DFT results

Q: What does PBE0 give for wurtzite carborundum (biaxial ε∥ = +1.5%, (0001) plane)?
A: The calculated band gap is 4.1 eV.
Experiment gives unstrained SiC (2H, P63mc) a band gap of 3.3 eV (indirect).

Q: What does DFT-PBEsol give for orthorhombic ZrSnSe4 in #74 (biaxial ε∥ = -1%, (100) plane)?
A: The calculated band gap is 0.0 eV.

Task: estimate the DFT-HSE06 result for orthorhombic KLaTi2O6 in #38.
Answer: calculated band gap 3.6 eV

Task: estimate the DFT (LDA) result for monoclinic ScVMo2 in #10 (+3% (010) biaxial strain, out-of-plane dimension fixed).
Answer: calculated band gap 0.0 eV

Q: What does HSE06@PBE give for cubic SrSe (strontium monoselenide) in #225 (shear strain of +3.6% between the [001] and [110] directions)?
A: The calculated band gap is 2.9 eV.
Experiment gives unstrained SrSe (NaCl type, Fm-3m) an optical gap of 3.73 eV (300 K, absorption edge).

Task: estimate the DFT-PBE result for orthorhombic NbTi3O8 in #25 (biaxial ε∥ = -1.2%, (010) plane).
Answer: calculated band gap 0.0 eV

Q: What does DFT-PBEsol give for monoclinic Mg2SnCdO4 in #8 (in the unit cell of Mg2SnGeO4)?
A: The calculated band gap is 0.6 eV.

Task: estimate the GFN1-xTB (tight binding) result for monoclinic ordered W0.25Mo0.75S1.5Se0.5 in #8 (remark: doubtful: it relaxed to a cell whose proportions differ from the given one's by over 8%).
Answer: calculated band gap 1.1 eV

Q: What does HSE06@PBE give for monoclinic ordered AlP0.75As0.25 in #8?
A: The calculated band gap is 2.2 eV.

Task: estimate the DFT-PBEsol result for tetragonal ordered CuIn0.5Ga0.5Se2 in #82 (+3% (100) biaxial strain, out-of-plane dimension fixed).
Answer: calculated band gap 0.0 eV

Task: estimate the DFT-PBEsol result for MnGa2S4 in I-4 (spins ferromagnetic).
Answer: calculated band gap 0.9 eV
When MnGa2S4 (I-4) is measured, the band gap is 3.75 eV (single crystal, along c, spectroscopic ellipsometry).

Task: estimate the HSEsol result for orthorhombic HfSnO4 in #18.
Answer: calculated band gap 4.7 eV

Task: estimate the DFT-r2SCAN result for orthorhombic ordered Ca0.5Sr0.5TiO3 in #38 (biaxial ε∥ = -1%, (001) plane).
Answer: calculated band gap 2.5 eV

Task: estimate the PBE+D3(BJ) result for Ta2NbTe6 in Cm (+1.5% biaxial strain in the (100) plane).
Answer: calculated band gap 0.0 eV

Task: estimate the optB88-vdW result for monoclinic TiNiGeSi in #6.
Answer: calculated band gap 0.0 eV

Task: estimate the DFT-PBE result for rhombohedral ZrTaHf2N4 in #166.
Answer: calculated band gap 0.0 eV

Task: estimate the PBE0 result for rock-salt RbCl in Fm-3m.
Answer: calculated band gap 6.9 eV
In experiments on it, the band gap is 8.2 eV (NaCl type).

Q: What does HSE06@PBE give for trigonal CaZn3O4 in #156?
A: The calculated band gap is 2.8 eV.

Q: What does optB86b-vdW give for monoclinic ZrSiC2 in #8 (pressure: 3 GPa)?
A: The calculated band gap is 0.3 eV.

Task: estimate the GW (G0W0@PBE) result for hexagonal ZnO (zinc(II) oxide) in #194.
Answer: calculated band gap 1.8 eV
Experimentally, ZnO (P63mc) has a band gap of 3.37 eV (powder, 10 K, photoluminescence).

Q: What does DFT-r2SCAN give for cubic RhTe (rhodium monotelluride) in #216?
A: The calculated band gap is 0.0 eV.

Q: What does DFT-PBE give for MgCdF4 in Cmmm (on the lattice of MgZnF4)?
A: The calculated band gap is 4.5 eV.

Task: estimate the DFT-PBE result for tetragonal ZrGeO4 (zirconium orthogermanate) in #115 (remark: doubtful).
Answer: calculated band gap 1.0 eV

Task: estimate the DFT-PBEsol result for trigonal ordered Hg0.5Zn0.5Se in #156 (pressure: 1.5 GPa).
Answer: calculated band gap 0.0 eV